{"compound": "ordered Cd0.5Hg0.5S", "space_group": "P-4m2", "method": "PBE+D4", "ΔH_f [eV/atom]": -0.48}
{"compound": "β-GeTe", "method": "r²SCAN", "ΔH_f [eV/atom]": 0.00, "lab value": "GeTe (R3m): formation enthalpy -49.5 kJ/mol, or -0.2565 eV/atom (powder, 298 K)"}
{"compound": "Ta3Ga", "space_group": "Pm-3n", "method": "PBEsol", "ΔH_f [eV/atom]": -0.09}
{"compound": "Zn5SSe4", "space_group": "R3m", "method": "LDA", "ΔH_f [eV/atom]": -0.73}